Pt5Se7Te3 (No. 1), substitutional P impurity at the Te site (P_Te) (site 3 of 3), on 1 of 6 sublattice sites by HSE06+D3(BJ) (remark: doubtful: it includes the strain energy of another functional's geometry) → ΔE_sub 0.3 eV
La-Pd-Au compound La5Pd2Au (No. 140), neutral Pd-on-Au antisite defect (Pd_Au), 32-site supercell by DFT-PBEsol → density of electronic states g(E) within roughly 0.4 eV on either side of the Fermi level 1.117 states/eV per atom
V-Al compound V4Al5 (No. 139) by DFT-r2SCAN → atomic volume 14 A^3/atom
Sc-Au-In compound ScAuIn (No. 189), (10-10) slab, 4.4 Å thick layer by DFT-r2SCAN → γ_surf 1.2 J m-2
Ca2AlGeAs (No. 2), substitutional Si impurity at the As site (Si_As), on 1 of 6 sublattice sites by AM05 (remark: doubtful: it includes the strain energy of another functional's geometry) → ΔE_sub 2.2 eV
cadmium tin mercury selenide CdSnHg2Se4 (No. 31), (0 1 0) slab, 15.0 Å thick layer by DFT-HSE06 → calculated direct gap E_g,dir 1.547 eV
Mn3Co (P4/mmm) by DFT-PBEsol (remark: doubtful) → ΔE_f 0.0 eV per atom
titanium nitride Ti4N (No. 65) by DFT-PBEsol → density of electronic states g(E) within roughly 0.4 eV on either side of the Fermi level 0.901 states/eV per atom
barium tin germanide Ba2SnGe (No. 11), neutral Ge vacancy (V_Ge), 32-atom host supercell, chemical potentials taken from the elemental phases by rev-vdW-DF2 (remark: doubtful: it includes the strain energy of another functional's geometry) → formation energy E_f 1.7 eV
Hf3Ni4Si2 (P31m), neutral Ni vacancy (9-fold site), 27-atom cell by GAM → density of electronic states g(E) within roughly 0.4 eV on either side of the Fermi level 0.668 states/eV per atom
Ag2GeSiS4 (Pmn21), (010) surface, 12.8 Å film by DFT-HSE06 → calculated direct gap E_g,dir 3.034 eV
zirconium palladium silicide ZrPdSi (No. 189), (10-10) slab, 5.7 Å thick layer by DFT-r2SCAN → density of electronic states g(E) within roughly 0.2 eV on either side of the Fermi level 0.867 states/eV per atom
Sr-In compound Sr2In3 (No. 12), substitutional Hg impurity at the In site (Hg_In) (site 1 of 3), on 1 of 18 sublattice sites by DFT-HSE06 (remark: doubtful: it includes the strain energy of another functional's geometry) → ΔE_sub 0.1 eV
yttrium rhodium silicide Y2RhSi2, (100) film, slab thickness of about 13 Å, indexed in the ordered cell, Y atoms nearest the surface replaced with Lu by DFT-PBEsol → electron work function 3.7 eV
rubidium lithium zinc telluride RbLiZnTe2 (No. 119) by DFT-PBEsol (remark: doubtful: it relaxed to a cell whose proportions differ from the given one's by over 8%) → calculated band-gap energy 1.6 eV
strontium gold silver germanide SrAu2AgGe, (010) film, approximately 9 Å in thickness, {100}-oriented in the parent tetragonal frame, tin in place of the outermost germanium by DFT-PBEsol → electron work function 3.7 eV
magnesium zinc telluride MgZn2Te3 (No. 119), neutral Te vacancy (V_Te) (next to 4 Zn), 30-atom host supercell, chemical potentials taken from the elemental phases by r2SCAN+D3(BJ)-ATM → formation energy E_f 3.5 eV
cesium vanadium fluoride Cs2VF4 (No. 139), substitutional Cl impurity at the F site (Cl_F) (next to 1 V), on 1 of 20 sublattice sites by PBEsol+U (remark: not the ground state) → total magnetization of the cell 15 μB, largest on-site spin moment 2.747 μB
Mg3Y3IrCuZn (No. 143) by DFT-PBEsol → density of electronic states g(E) within roughly 0.4 eV on either side of the Fermi level 0.779 states/eV per atom
CsRbRuCl4Br2 (No. 119) by DFT-r2SCAN (remark: doubtful: the run may have ended in a false, metastable or unconverged electronic or spin state) → density of electronic states g(E) within roughly 0.4 eV on either side of the Fermi level 0.348 states/eV per atom, degree of spin polarisation around E_F -99.47 %, highest Gamma-point phonon wavenumber of the calculated cell 315.7 cm⁻¹
NiTeS, neutral S vacancy (V_S) in a sheet, 36-atom host supercell, chemical potentials taken from the elemental phases by DFT-r2SCAN → formation energy E_f 0.3 eV
monoclinic Gd2O3 (No. 12), substitutional Sc impurity at the Gd site (Sc_Gd) (site 1 of 3), on 1 of 12 sublattice sites by DFT-HSE06 → calculated largest energy gap near the Fermi level 5.100 eV, calculated electronic gap between occupied and empty levels 5.100 eV, total magnetization of the cell 77 μB, largest on-site spin moment 6.938 μB [experiment: Gd2O3 (C2/m): optical gap 5.1 eV (roughly, at an unstated temperature, by electron energy-loss spectroscopy, on a thinned polycrystal)]
FeSi2 (P4/mmm), Pt substituting for Si, 25% Pt by DFT-r2SCAN → lattice parameter along the a axis 2.660 Å, lattice constant c 5.403 Å, ⟨d⟩ from the doped site to its 5 NNs 2.515 Å, volumetric strain based on volume per atom 4.230 %
SnGe4S2Se3 (No. 160), (11-20) slab, 3.9 Å thick layer by HISS → electron affinity 3.7 eV
barium magnesium phosphide Ba2MgP2 (No. 36), (1 0 0) slab, 6.6 Å thick layer by DFT-HSE06 → electron affinity 2.7 eV
CaMg2Pt (Pnma), neutral Ca vacancy, 32-atom cell, from the pure elements by DFT-PBEsol → formation energy E_f 2.2 eV
Mo3Se2S2Te2 (No. 8) by r2SCAN+rVV10 → mean nearest-neighbour (NN) distance of sulfur for a coordination number of 3 2.420 Å, mean nearest-neighbour (NN) distance of selenium for a coordination number of 3 2.533 Å
γ-H4NBr (P4/nmm) by rev-vdW-DF2 (remark: doubtful) → harmonic mean of the directional hole effective masses 1.192 m₀
Ga5PAs2Sb2 (No. 119) by DFT-PBEsol → lowest ω_opt(Γ) (< 0 if imaginary) 46.92 cm⁻¹
scandium cobalt arsenide Sc2CoAs (No. 38), substitutional Zn impurity at the As site (Zn_As), on 1 of 6 sublattice sites by N12 → ΔE_sub 2.4 eV
indium palladium antimonide InPd4Sb3 (No. 44), (0 1 0) slab, 11.2 Å thick layer by DFT-PBEsol → γ_surf 1.2 J m-2
rhodium germanide RhGe4 (No. 152) by DFT-r2SCAN → density of electronic states g(E) within roughly 0.4 eV on either side of the Fermi level 0.239 states/eV per atom